DFT results

## KAsSn2O6 (space group Amm2), at 6 GPa
GGA-PBEsol results
hole mass (harmonic mean over directions): 1.581 m_e

## Au2CdSiS2Se2 (space group C2)
mTASK results
hole mass (harmonic mean over directions): 0.742 m_e

## triclinic Al<sub>3</sub>GaP<sub>4</sub>S<sub>12</sub>Se<sub>4</sub> (space group P1), (001) biaxial strain, ε = -1%
r²SCAN results
hole mass (harmonic mean over directions): 0.934 m_e
energy relative to the unstrained cell: 0.912 meV/atom
mean in-plane stress, positive in tension: -0.556 GPa

## tetragonal CdSiP<sub>2</sub> (space group I-42d), under biaxial strain of +1.5% in the (001) plane, other dimensions fixed
TASK results
hole mass (harmonic mean over directions): 0.320 m_e
observed: unstrained CdSiP2 (chalcopyrite, I-42d): hole mass = 0.7 m_e

## tetragonal Y<sub>3</sub>Ta<sub>2</sub>N<sub>5</sub>O<sub>2</sub> (space group I4/mmm)
EV93 results
remark: doubtful
hole mass (harmonic mean over directions): 0.241 m_e

## triclinic C<sub>5</sub>H<sub>3</sub>ClN<sub>2</sub>O<sub>2</sub> (space group P1), under 4 GPa
vdW-DF-cx results
remark: doubtful
hole mass (harmonic mean over directions): 4.641 m_e

## orthorhombic lanthanum yttrium aluminum oxide LaYAl<sub>2</sub>O<sub>6</sub> (space group Pmma), ordered, space group Pmma, 67% unlike pairs
r²SCAN results
remark: doubtful
hole mass (harmonic mean over directions): 1.303 m_e

## ZnAs2 (space group Pna21)
LAK results
hole mass (harmonic mean over directions): 0.506 m_e
observed: ZnAs2 (P21/c): hole mass = 0.89 m_e (analysis of exciton-polariton optical spectra)

## monoclinic Zn<sub>2</sub>Si<sub>2</sub>P<sub>3</sub>Bi (space group C2)
r²SCAN+D3(BJ)+SOC results
hole mass (harmonic mean over directions): 0.215 m_e

## Ba3CdO4 (space group Cmmm)
MGGAC results
remark: doubtful
hole mass (harmonic mean over directions): 0.905 m_e

## rhombohedral indium bismuth selenide InBiSe<sub>2</sub> (space group R3m), uniaxial strain ∥ [1-100]: +1.5%, transverse dimensions constant
DFT-LDA results
remark: doubtful: the k-points may have missed a band edge, or a crossing of bands
hole mass (harmonic mean over directions): 0.135 m_e

## Cu4Sc4Se7S (space group Imm2)
r²SCAN results
hole mass (harmonic mean over directions): 1.212 m_e